DFT results

NiSe (R3m), (11-20) surface, 19.7 Å film
functional: PBEsol
electronic DOS in a window of about ±0.2 eV centered on the Fermi energy: 0.518 states/eV per atom

Al5 Ga1 Se3 Te3, atomically thin sheet
functional: revPBE
computed Eg: 1.90 eV

rocksalt TiC
functional: MEAM (force field)
atomic volume: 10.8 Å^3/atom
measured: volume 10.13 Å³/atom (diffraction)

C1 Ge1 Si1 Sn1 (R3m, rhombohedral)
functional: PBEsol
length of lattice vector a: 3.728 angstrom
lattice constant c: 18.39 angstrom

C1 Ge3 (P3m1, trigonal), V_{Ge} (q = 0) (site 2 of 6), periodic cell with 32 atoms
functional: PBE
average outward relaxation of the first-neighbor shell around the defect: -0.469 angstrom
maximum host-atom displacement: 0.524 angstrom

ThO2 (I4/mmm), N substituting for O, under -2% of biaxial strain in the (001) plane, 1 in 16
functional: PBEsol
net spin magnetisation per cell: 1 Bohr magnetons
largest on-site spin moment: 0.532 Bohr magnetons

Al1 Ga1 I2 P2 Zn1, atomically thin sheet
functional: PBE+D3(BJ)
remark: doubtful: it includes the strain energy of another functional's geometry
mixing energy relative to isostructural ZnAl2P2I2 and ZnGa2P2I2 sheets: -2.580 meV per atom

Ga3 H2 P3 (R3m, rhombohedral), atomically thin sheet, number of layers: 1
functional: r2SCAN+D3(BJ)
remark: doubtful
conduction band minimum below the vacuum level: 1.91 eV

As1 Ga1 In2 P2 (Imm2, orthorhombic), (010) facet, film 8.2 angstroms in thickness
functional: PBE0@PBE
E_vac − E_VBM: 5.75 eV

ordered W0.875Mo0.125 (P-4m2, tetragonal)
functional: r2SCAN
length of lattice vector a: 5.065 angstrom
lattice constant c: 5.043 angstrom
ρ: 17.75 g/cm³
mean nearest-neighbour (NN) spacing: 2.601 angstrom
mean interatomic distance between molybdenum and its 14 nearest neighbouring atoms: 2.940 angstrom

ordered Sc0.6Al0.4N (Immm, orthorhombic)
functional: PBEsol
harmonic mean of the directional hole effective masses: 0.389 m_0

Bi1 K2 Pb3 (R-3m, rhombohedral)
functional: vdW-DF-cx
computed Eg: 0.00 eV

Ta1 W2 (Fmmm, orthorhombic), (001) facet, film 13.5 angstroms in thickness
functional: r2SCAN
remark: doubtful: it includes the strain energy of another functional's geometry
specific surface energy: 3.50 J m-2

AlIn2Ga5As8 (I-4m2)
functional: PBEsol
formation energy: -0.28 eV per atom

C1 Nb1 P1 Ta1 (P-6m2, hexagonal)
functional: PBEsol
electronic DOS in a window of about ±0.4 eV centered on the Fermi energy: 0.472 states/eV per atom

Pb1 Se1 Sn1 Te1 (R3m, rhombohedral)
functional: PBEsol
atomic volume: 29.7 Å^3/atom